compound, symmetry, case, theory, theoretical band gap [eV], observed
monoclinic GeAs, -, "freestanding sheet, 2 monolayers", DFT (LDA), 0.8, "bulk GeAs (monoclinic layered, C2/m): band gap 0.8 eV (single crystal, 77 K, scanning tunnelling spectroscopy)"
SnGeSeTe, #11, -, LDA (VWN), 0.4, -